Computed values

Calculations on YI in P$\bar{3}$m1 with r²SCAN+D3(BJ) yield a density of states within about 0.2 eV of the Fermi level of 1.454 states/eV per atom, a mean Fermi velocity of 2.004 10⁵ m/s, a shear modulus (Hill average) of 7.68 GPa, a Young's modulus (Hill average) of 20.84 GPa, an elastic constant C11 of 46.29 GPa and an elastic constant C12 of 31.08 GPa.

With SevenNet-0 (machine-learned potential), we obtain for Mg$_2$CdZnO$_4$ in P3m1 (P3m1 chemical order, 30% hetero-pairs) a volume of 13.4 Å³/atom.

With non-SCC DFTB (tight binding), we obtain for 3C-SiC in F-43m (-1% biaxial strain in the (001) plane) (remark: without LO-TO splitting) a highest zone-center phonon frequency of 804 cm-1. Measurements on unstrained SiC (3C (zinc blende), F-43m) find a highest zone-centre phonon of 797.5 cm⁻¹ (292 K, FTIR reflectance).

Calculations on an isolated sheet of CuSn$_3$O$_4$ (uniaxially strained in-plane by +1.5%, normal to a shortest lattice vector) with PBEsol+D3 yield a net magnetic moment of 0.00 μB/atom.

Calculations on KLaCrO$_4$ in Cmmm (antiferromagnetic order between adjacent (001) planes) with DFT (PBE) yield a net magnetic moment of 0.08 μB/atom.

With DFT (r2SCAN), we obtain for Pb$_2$HfSnO$_6$ in Pmm2 a calculated band gap of 3.23 eV.

With hybrid DFT (HSE06), we obtain for an isolated sheet of Zr$_2$TeS$_2$Se (constrained to the Sn$_2$TeS$_2$Se lattice) (remark: doubtful: the step to a band edge, which was taken from another method's bands, may not hold here) an electron affinity of 4.86 eV.

Calculations on KSbF$_6$ in P4$_2$/mcm (under 10 GPa) with HSE06@PBE yield a calculated band gap of 7.83 eV.